C2H2Cl4 (P21/c): calculated and measured properties

Volume: calculated: LDA 15.31 Å³/atom; rVV10 16.9 Å³/atom; MACE-MPA-0+D3(BJ) (machine-learned potential) 17.84 Å³/atom; r2SCAN+D3(BJ) 17.33 Å³/atom; HSE06+D3 18.87 Å³/atom; PBEsol+D3 16.01 Å³/atom; r2SCAN+rVV10 16.93 Å³/atom; HSE06+D3(BJ) 17.64 Å³/atom; SevenNet-0+D3(BJ) (machine-learned potential) 17.47 Å³/atom | measured: 18.25 Å³/atom (150 K, diffraction)